Simulation summary

PET-MAD-S 1.6 (machine-learned potential) gives Ag2MgZrSeS3 (Pm) a bulk modulus of 60 GPa. HSE06 predicts that MgBe3Ge4P8 (C2) (-0.75% biaxial strain in the (001) plane) has a distance from P to its farthest first-shell neighbor of 2.421 Å and a strain component in the direction normal to (001) of 0.400 %. LDA (VWN) predicts that tetradymite (Bi2STe2) (R-3m) has a computed band gap of 0.26 eV. When it is measured, the band gap is 0.22 eV (polycrystal, from the Seebeck coefficient against temperature). PET-OMat-S (machine-learned potential) predicts that tetragonal Hf-Ru-In compound HfRuIn$_{5}$ (P4/mmm) (remark: without LO-TO splitting) has a highest phonon wavenumber at q = 0 (without LO–TO splitting) of 199 1/cm. LDA gives cubic rubidium oxide Rb$_{2}$O (Fm$\bar{3}$m) (on the lattice of K2O) a bulk modulus of 74 GPa. PBEsol predicts that tetragonal yttrium cobalt arsenide YCo$_{2}$As$_{2}$ (I4/mmm) (remark: without LO-TO splitting) has a highest phonon wavenumber at q = 0 (without LO–TO splitting) of 301 1/cm. r2SCAN predicts that tetragonal Mn-Ag compound Mn$_{2}$Ag (I4/mmm) (remark: not the ground state) has a magnetization M of 2.55 μB/atom. HISS gives cubic Zr-Ru-Co-Mg compound ZrRuCoMg (F$\bar{4}$3m) (on the lattice of ZrRuCoAl) a computed band gap of 0.00 eV. MACE-MPA-0 (machine-learned potential) gives tetragonal Cd$_{2}$GeTe$_{4}$ (I$\bar{4}$2m) a lowest ω$_{opt}$(Γ) (< 0 if imaginary) of 38.89 1/cm. r2SCAN predicts that Cd3MnS3Se (Amm2) has a ΔH$_{f}$ of -0.84 eV/atom. HSE06 gives orthorhombic Y-Sn compound YSn$_{3}$ (Cmcm) (at 2 GPa) a bulk modulus of 71 GPa. PET-MAD-S 1.6+D3(BJ) (machine-learned potential) predicts that trigonal calcium aluminum sulfide Ca$_{2}$Al$_{2}$S$_{5}$ (P$\bar{3}$m1) has a bulk modulus of 45 GPa.